| compound | symmetry | system | measured | method | remark | result |
|---|---|---|---|---|---|---|
| LiHSe | Cc, No. 9 | -0.8% [001] uniaxial strain | - | MS1 | - | cell volume per atom 18.3 Å³ per atom |
| ZnMgKBO3Br2 | R3, No. 146 | - | - | HSE06 hybrid DFT | - | cell volume per atom 23.2 Å³ per atom |
| FeRh2Hf | P4/mmm, No. 123 | - | - | HSE06 hybrid DFT | not the ground state | density of states N(E) averaged over approximately E_F ± 0.2 eV 0.230 states/eV per atom; spin polarisation in the vicinity of the Fermi level -61.52 %; highest spin moment of any atom 3.466 μ_B |
| W3Nb | P4/mmm, No. 123 | - | - | GGA-PBEsol | without LO-TO splitting | highest Γ-point phonon frequency 258 cm-1 |
| Mo3NbTaHf | Cmm2, No. 35 | - | - | PET-MAD-S 1.6 (machine-learned potential) | - | E_f -0.02 eV/atom |
| PbSnSeTe | P63mc, No. 186 | - | - | r2SCAN+rVV10+SOC | doubtful: it includes the strain energy of another functional's geometry | E_f -0.24 eV/atom |
| MoNb3CN2 | Imm2, No. 44 | - | - | PET-MAD-S 1.6 (machine-learned potential) | - | frequency of the lowest Γ-point optical mode (negative values denote imaginary frequencies) 81.87 cm-1 |
| In5NAs3Sb | R3m, No. 160 | - | - | r2SCAN meta-GGA | without LO-TO splitting | highest Γ-point phonon frequency 507 cm-1 |
| orthorhombic BeSiN2 | Pna21, No. 33 | - | - | HSE06+BSE | - | 589 nm refractive index with excitonic contributions included 2.157 |
| PtCaP | P63/mmc, No. 194 | - | - | MS-B86bl | - | density of states N(E) averaged over approximately E_F ± 0.2 eV 0.450 states/eV per atom |
| Na2HgSiSeTe3 | Cm | - | - | HSE06 hybrid DFT | doubtful | harmonic average of the effective mass of holes over crystal directions 0.713 m₀ |
| PtCo | Pmma, No. 51 | - | PtCo (P4/mmm): volume 13.34 Å³/atom (diffraction) | HSE06 hybrid DFT | not the ground state | cell volume per atom 14.2 Å³ per atom |
| ZnNa2O2 | R-3m, No. 166 | using the Na2NiO2 cell parameters | - | vdW-DF-cx | - | density of states N(E) averaged over approximately E_F ± 0.2 eV 0.611 states/eV per atom |
| Al2PtSc6 | P-62m, No. 189 | using the Hf6PtAl2 cell parameters | - | r2SCAN meta-GGA | - | density of states N(E) averaged over approximately E_F ± 0.2 eV 1.233 states/eV per atom |
| Er2SbSe | R-3m, No. 166 | - | - | HSE06 hybrid DFT | - | calculated band-gap energy 0.00 eV |
| Cs2P2SO5 | Imm2, No. 44 | - | - | MACE-MPA-0+D3(BJ) (machine-learned potential) | - | max. Γ phonon freq. (computed cell) 1169 cm-1 |